Calculated properties

According to PBEsol, Ag₂Sc (I4/mmm, No. 139) (keeping the ScCu₂ lattice) has a mean density of states in a window of roughly ±0.2 eV centred on EF of 0.323 states/eV per atom and a mean Fermi speed of 5.646 10⁵ m/s.
According to r²SCAN, Hg₂Pt (P4/mmm, No. 123) has a mean density of states in a window of roughly ±0.2 eV centred on EF of 0.294 states/eV per atom and a mean Fermi speed of 10.54 10⁵ m/s.
At the LDA level, Co₃Ta (Pm3̄m, No. 221) (keeping the TaIr₃ lattice) shows a mean density of states in a window of roughly ±0.2 eV centred on EF of 1.166 states/eV per atom, a mean Fermi speed of 1.937 10⁵ m/s, a degree of spin polarisation around EF of -73.14 % and a largest atomic spin magnetic moment of 0.756 Bohr magnetons.
At the WC level, HgY (Pm3̄m, No. 221) shows a mean density of states in a window of roughly ±0.2 eV centred on EF of 1.169 states/eV per atom and a mean Fermi speed of 3.220 10⁵ m/s.
At the PBE+D3 level, beta-brass (CuZn) (Pm-3m) (at 4 GPa) shows a mean density of states in a window of roughly ±0.2 eV centred on EF of 0.239 states/eV per atom and a mean Fermi speed of 13.66 10⁵ m/s.
At the PBE level, Hf₂CB (R3̄m, No. 166) shows a mean density of states in a window of roughly ±0.2 eV centred on EF of 0.387 states/eV per atom and a mean Fermi speed of 5.878 10⁵ m/s.
At the WC level, InGa₂PBi₂ (I4̄m2, No. 119) shows a mean density of states in a window of roughly ±0.2 eV centred on EF of 0.146 states/eV per atom.
According to PBE, IrCu₂Nb (P4/mmm, No. 123) has a mean density of states in a window of roughly ±0.2 eV centred on EF of 0.949 states/eV per atom and a mean Fermi speed of 3.454 10⁵ m/s.
At the PBEsol level, B2 RuSi (under uniaxial strain of +1.5% in the [110] direction, other dimensions fixed) (remark: doubtful) shows a mean density of states in a window of roughly ±0.2 eV centred on EF of 0.129 states/eV per atom.
According to SCAN, AlCu₂Ti (P2/m, No. 10) (keeping the NiCu₂Al lattice) has a mean density of states in a window of roughly ±0.2 eV centred on EF of 0.634 states/eV per atom.
At the PBEsol level, hexagonal TiB₂ (under uniaxial strain of +2.4% in the [11̄00] direction, other dimensions fixed) shows a mean density of states in a window of roughly ±0.2 eV centred on EF of 0.124 states/eV per atom, a free-carrier plasma energy averaged over all directions of 3.428 eV, an orientation-averaged ρλ product of 24.52 10⁻¹⁶ Ω m², a strain energy Es of 9.762 meV atom⁻¹ and an applied uniaxial stress (σ > 0 for tension) of 15.21 GPa.
According to PBE, B2 AlRu (biaxially strained by -2% in the (001) plane) has a mean density of states in a window of roughly ±0.2 eV centred on EF of 0.774 states/eV per atom, a mean Fermi speed of 5.600 10⁵ m/s, a free-carrier plasma energy averaged over all directions of 7.814 eV, a ħω_p,ab of 7.801 eV, an intraband plasma frequency ωp (E ∥ c) of 7.840 eV and an orientation-averaged ρλ product of 5.572 10⁻¹⁶ Ω m².
According to PBEsol, YCd (Pm-3m) has a mean density of states in a window of roughly ±0.2 eV centred on EF of 1.139 states/eV per atom, a mean Fermi speed of 3.072 10⁵ m/s, a Hill-averaged shear modulus GH of 29.11 GPa, a polycrystalline Young's modulus (Hill) of 75.84 GPa, a stiffness matrix element C11 of 83.40 GPa and a stiffness matrix element C12 of 54.46 GPa.
According to PBEsol, SnAgPd₂ (P6̄m2, No. 187) has a mean density of states in a window of roughly ±0.2 eV centred on EF of 0.365 states/eV per atom, a mean Fermi speed of 6.627 10⁵ m/s, a stiffness matrix element C11 of 115.8 GPa, a stiffness matrix element C12 of 127.8 GPa, a stiffness matrix element C13 of 97.61 GPa and a stiffness matrix element C33 of 181.9 GPa.
According to PBE, Hf₂Ge (I4/mcm, No. 140) (biaxially strained by +2.4% in the (001) plane) (remark: doubtful: the k-mesh, or the interpolation on it, may be too coarse) has a mean density of states in a window of roughly ±0.2 eV centred on EF of 0.305 states/eV per atom.
According to PBEsol, Hg₂Na (Fd3̄m, No. 227) (keeping the NaAg₂ lattice) has a mean density of states in a window of roughly ±0.2 eV centred on EF of 0.310 states/eV per atom.
According to r²SCAN, alpha-Ti (P63/mmc) has a mean density of states in a window of roughly ±0.2 eV centred on EF of 0.901 states/eV per atom, a mean Fermi speed of 3.160 10⁵ m/s, a free-carrier plasma energy averaged over all directions of 3.914 eV, a ħω_p,ab of 3.849 eV, an intraband plasma frequency ωp (E ∥ c) of 4.040 eV and an orientation-averaged ρλ product of 12.02 10⁻¹⁶ Ω m². In the lab, it shows a plasma energy of 2.52 eV (Drude fit by eye to infrared optical constants).
At the PBEsol level, AlMgSi (P4/nmm, No. 129) shows a mean density of states in a window of roughly ±0.2 eV centred on EF of 0.376 states/eV per atom, a free-carrier plasma energy averaged over all directions of 6.978 eV, a ħω_p,ab of 7.711 eV, an intraband plasma frequency ωp (E ∥ c) of 5.208 eV, an orientation-averaged ρλ product of 10.26 10⁻¹⁶ Ω m² and a (ρλ)_ab of 8.593 10⁻¹⁶ Ω m².
At the PBEsol level, NaNS₃ (R3̄c, No. 167) shows a mean density of states in a window of roughly ±0.2 eV centred on EF of 0.101 states/eV per atom, a Hill-averaged shear modulus GH of 8.93 GPa, a polycrystalline Young's modulus (Hill) of 23.41 GPa, a stiffness matrix element C11 of 59.65 GPa, a stiffness matrix element C12 of 28.82 GPa and a stiffness matrix element C13 of 17.15 GPa.
According to PBEsol, Sn₂AgPd (P3̄m1, No. 164) (keeping the PdNiSn₂ lattice) has a mean density of states in a window of roughly ±0.2 eV centred on EF of 0.299 states/eV per atom, a mean Fermi speed of 11.01 10⁵ m/s, a free-carrier plasma energy averaged over all directions of 7.719 eV, a ħω_p,ab of 8.220 eV, an intraband plasma frequency ωp (E ∥ c) of 6.604 eV and an orientation-averaged ρλ product of 10.04 10⁻¹⁶ Ω m².
According to PBEsol, YSc₂N₃ (I4/mmm, No. 139) has a mean density of states in a window of roughly ±0.2 eV centred on EF of 0.027 states/eV per atom, a Hill-averaged shear modulus GH of 145.9 GPa, a polycrystalline Young's modulus (Hill) of 349.0 GPa, a stiffness matrix element C11 of 384.3 GPa, a stiffness matrix element C12 of 92.61 GPa and a stiffness matrix element C13 of 93.86 GPa.
According to LDA, NbTiCN (I4₁md, No. 109) has a mean density of states in a window of roughly ±0.2 eV centred on EF of 0.346 states/eV per atom.
At the r²SCAN level, γ-TiAl (P4/mmm) (+2% uniaxial strain along [110]) shows a mean density of states in a window of roughly ±0.2 eV centred on EF of 0.798 states/eV per atom, a mean Fermi speed of 4.091 10⁵ m/s, a free-carrier plasma energy averaged over all directions of 5.002 eV, an orientation-averaged ρλ product of 8.994 10⁻¹⁶ Ω m², a strain energy Es of 2.913 meV atom⁻¹ and an applied uniaxial stress (σ > 0 for tension) of 2.785 GPa.
According to LDA, Ni₂Ga₃ (P3̄m1, No. 164) has a mean density of states in a window of roughly ±0.2 eV centred on EF of 0.269 states/eV per atom.
According to PW91, IrO₂ (P4₂/mnm, No. 136) (biaxially strained by +0.8% in the (001) plane) has a mean density of states in a window of roughly ±0.2 eV centred on EF of 0.486 states/eV per atom.
At the r2SCAN+rVV10 level, rock salt LaSe (Fm3̄m, No. 225) shows a mean density of states in a window of roughly ±0.2 eV centred on EF of 0.590 states/eV per atom and a mean Fermi speed of 7.007 10⁵ m/s.
At the r²SCAN level, tetragonal LaC₂ (I4/mmm, No. 139) (biaxially strained by +1% in the (001) plane) shows a mean density of states in a window of roughly ±0.2 eV centred on EF of 0.320 states/eV per atom, a mean Fermi speed of 7.639 10⁵ m/s, a free-carrier plasma energy averaged over all directions of 5.773 eV, a ħω_p,ab of 5.261 eV, an intraband plasma frequency ωp (E ∥ c) of 6.680 eV and an orientation-averaged ρλ product of 12.85 10⁻¹⁶ Ω m².
At the PBE level, ZnCNi₃ (Pm3̄m, No. 221) shows a mean density of states in a window of roughly ±0.2 eV centred on EF of 0.818 states/eV per atom.
At the PBEsol level, rock salt ScAs (biaxially strained by -1% in the (001) plane) shows a mean density of states in a window of roughly ±0.2 eV centred on EF of 0.138 states/eV per atom, a free-carrier plasma energy averaged over all directions of 3.220 eV, a ħω_p,ab of 3.234 eV, an intraband plasma frequency ωp (E ∥ c) of 3.191 eV, an orientation-averaged ρλ product of 35.72 10⁻¹⁶ Ω m² and a (ρλ)_ab of 35.43 10⁻¹⁶ Ω m².
According to PBEsol, CaZn2Sb2 (P-3m1) (at 1 GPa) has a mean density of states in a window of roughly ±0.2 eV centred on EF of 0.047 states/eV per atom.
According to LDA, WVSi₄ (Cmmm, No. 65) (keeping the TaWSi₄ lattice) has a mean density of states in a window of roughly ±0.2 eV centred on EF of 0.349 states/eV per atom.
At the rev-vdW-DF2 level, cubic ReO₃ (under an applied pressure of 10 GPa) (remark: doubtful) shows a mean density of states in a window of roughly ±0.2 eV centred on EF of 0.219 states/eV per atom.